| crystal | space group | system | measured | theory | calculated energy gap [eV] |
|---|---|---|---|---|---|
| La₃CoSn | Pm3̄m, no. 221 | - | - | r2SCAN+rVV10 | 0.0 |
| ordered Mg₀.₂₅Cd₀.₂₅Zn₀.₅S | Amm2, no. 38 | - | - | GW (G₀W₀@r2SCAN) | 3.3 |
| YAlO₂S | P4mm, no. 99 | - | - | r²SCAN | 4.0 |
| CsLuSe₂ | P3̄m1, no. 164 | - | - | WC | 1.8 |
| Al₃NAs₂ | I4̄m2, no. 119 | biaxially strained by +1.5% in the (001) plane | - | LDA | 0.5 |
| zinc-blende beryllium selenide | F4̄3m, no. 216 | shear strain of +2.25% between the [001] and [110] directions | unstrained BeSe (adamantine, F-43m): band gap = 4.3 eV (300 K) | HSE | 3.4 |
| BeMg2O3 | Imm2 | - | - | HSE | 5.9 |
| WRu₂Si | P4/mmm, no. 123 | - | - | LDA | 0.0 |
| YAlO3 | P63cm | - | - | DD-r2SCANH | 7.1 |
| AgIn | Cmcm, no. 63 | - | - | GGA-PBEsol | 0.0 |
| w-aluminum nitride | - | shear strain of +3% between the [11̄00] and [112̄0] directions | unstrained AlN (adamantine, P63mc): band gap = 6.2 eV (300 K) | r2SCANh | 5.6 |
| ordered AlSb₀.₇₅As₀.₂₅ | Pm3̄m, no. 221 | - | - | HSE | 0.0 |
| MnGa₄ | Im3̄m, no. 229 | biaxially strained by -1% in the (001) plane | unstrained MnGa4 (Im-3m): band gap = 0 eV (a metal, no gap) | r²SCAN | 0.0 |
| HfNiCuSi₂ | I4̄m2, no. 119 | - | - | HISS | 0.0 |
| ZrCoZn | Cmcm, no. 63 | - | - | HSE | 0.0 |
| Sc₂Au₃Zn | P3̄m1, no. 164 | - | - | HISS+SOC | 0.0 |
| SrBiO₃ | R3, no. 146 | - | - | AM05 | 2.0 |
| dihafnium nitride | P3̄m1, no. 164 | - | - | BEEF-vdW | 0.0 |
| rock-salt strontium oxide | - | biaxially strained by +1.6% in the (001) plane | unstrained SrO (Fm-3m): band gap = 5.8 eV | HSE | 4.7 |
| BeCdSe₂ | Pmc2₁, no. 26 | - | - | LDA | 1.3 |
| Cd₃PbSn₂Se₄Te₂ | C2, no. 5 | - | - | HSE | 0.4 |
| Pb3CdSe2Te2 | R3m | on the lattice of Hg3CdSe2Te2 | - | r²SCAN | 0.2 |
| RbCd4P2As | R-3m | - | - | HSE | 0.6 |
| ordered Mg₀.₂₅Zn₀.₇₅S | P4̄m2, no. 115 | cell parameters taken from CdZn₃S₄ | Mg0.25Zn0.75S (alloy, P63mc): band gap = 3.95 eV (film, 300 K, optical transmission) | HSE | 3.4 |
| MoOBr₂I₂ | C2/m, no. 12 | - | - | HSE | 0.0 |
| LiAg₃In₂Cl₆ | C2, no. 5 | - | - | HSEsol | 3.4 |
| Ti₂Te | I4/mmm, no. 139 | - | - | GGA-PBEsol | 0.0 |
| Li₄OI₂ | I4/mmm, no. 139 | - | - | r2SCAN0 | 6.5 |
| ordered Ga₀.₈Al₀.₂P₀.₈As₀.₂ | Imm2, no. 44 | biaxially strained by -0.8% in the (010) plane | - | BEEF-vdW | 1.4 |
| Ta3Mg | P4/mmm | - | - | HISS | 0.0 |
| CaCrF₆ | R3̄, no. 148 | - | - | vdW-DF-C09 | 0.0 |
| rhombohedral bismuth ferrite | - | [0001] axis strained uniaxially by -1.5% | - | DD-PBE0 | 2.0 |